- AlTaO4 (space group I41md), +1.5% biaxial strain in the (001) plane: PET-OMat-S (machine-learned potential) volume 10.8 Å³/atom; vs experiment: unstrained AlTaO4 (C2/m): volume 11.73 Å³/atom (diffraction)
- 3R-molybdenum ditelluride (space group R3m): GW (G0W0@PBE) theoretical band gap 0.96 eV; vs experiment: MoTe2 (2H, P63/mmc): band gap 1.0 eV
- W₄Se₅Te₃ (space group P3m1), -2.4% biaxial strain in the (0001) plane: GLLB-SC theoretical smallest direct gap 1.400 eV
- VNb3S4Se4 (space group P-3m1), +2% biaxial strain in the (0001) plane: PBE+D3(BJ) net magnetic moment 0.07 μB/atom
- Ca2CuGe (space group Amm2): PET-OMat-S (machine-learned potential) (remark: without LO-TO splitting) highest zone-center phonon frequency 224 cm-1
- CdZn₅S₃Se₃ (space group Cm), -1.5% biaxial strain in the (001) plane: SevenNet-0 (machine-learned potential) volume 22.5 Å³/atom
- Ga₃Al₄P₄As₃ (space group R3m): DFT-PBE volume 22.0 Å³/atom
- HfGe₂TiO₈ (space group Pmm2), +3% uniaxial strain along [010], other dimensions held: optB88-vdW mean electron effective mass 0.38 m_e
- Sc₂InN₃ (space group P-3m1): DFT (LDA) hole mass (harmonic mean over directions) 0.391 m_e
- rock-salt ScSb (space group Fm-3m): PET-OMAD-S (machine-learned potential) longitudinal speed of sound in a polycrystal 4.533 km/s, transverse speed of sound in a polycrystal 2.533 km/s, elastic Debye temperature 289.3 K
- Mg₂AgGe (space group F-43m): PET-OMat-S (machine-learned potential) elastic constant C11 28.32 GPa, elastic constant C12 55.74 GPa, elastic constant C44 15.36 GPa
- wurtzite gallium(III) nitride (space group P6₃mc), +1.6% biaxial strain in the (11-20) plane: Stillinger-Weber (force field) energy relative to the unstrained cell 7.027 meV/atom, mean in-plane stress, positive in tension 6.061 GPa
- KLiTe₂ (space group P6₃/mmc), at 3 GPa: DFT (r2SCAN) (remark: doubtful: so small a gap may close between the k-points) theoretical band gap 0.08 eV
- aluminum trichloride (AlCl₃), isolated sheet, -1% biaxial strain in its plane: PET-OMat-S (machine-learned potential) energy relative to the unstrained cell 1.345 meV/atom, mean in-plane stress, positive in tension -0.560 N/m
- MnCo (space group P4/mmm), -2% biaxial strain in the (110) plane: WC density of states at the Fermi level 1.057 states/eV per atom, mean Fermi velocity 3.698 10⁵ m/s, spin polarisation near the Fermi level 34.42 %, largest spin moment on one atom 0.809 μB
- Al₆MoO₁₂ (space group R-3), +2.25% shear strain between [11-20] and [1-100]: DFT-PBEsol (remark: doubtful: the result may have an error that comes from the set-up or the analysis) mean electron effective mass 4.38 m_e
- HfTaNb₂C₄ (space group C2/m), -2% biaxial strain in the (001) plane: DFT-PBEsol volume 10.9 Å³/atom
- W₂MoO₉ (space group Cmmm): DFT-PBE lowest optical phonon at the zone centre (negative if imaginary) -418.8 cm⁻¹
- SnSi₃C₄ (space group P3m1), +3% biaxial strain in the (0001) plane: vdW-DF-cx volume 12.6 Å³/atom
- In₃Ga₂N₅ (space group C2/m): DFT-PBE mean electron effective mass 0.22 m_e
- MnRhB₂P₂ (space group Pm): DFT-PBEsol density 6.062 g/cm³, mean distance to the nearest neighbour 2.069 Å, lattice constant a 4.258 Å, lattice constant b 3.108 Å, lattice constant c 5.171 Å, β of the conventional cell 104.9 °
- YScAlN₃ (space group P3m1), +1.6% uniaxial strain along [1-100]: DFT-PBE hole mass (harmonic mean over directions) 0.431 m_e, energy relative to the unstrained cell 2.081 meV/atom, uniaxial stress, positive in tension 3.665 GPa
- CoNi₇SiGe₇ (space group Cm), +2.25% biaxial strain in the (100) plane: DFT (LDA) (remark: doubtful: the average over energy may be far from the value at the Fermi level itself, and can even change the other way) density of states within about 0.4 eV of the Fermi level 0.364 states/eV per atom
- ZnSiN2 (space group P3m1), +3.6% biaxial strain in the (0001) plane: DFT (r2SCAN) theoretical smallest direct gap 0.614 eV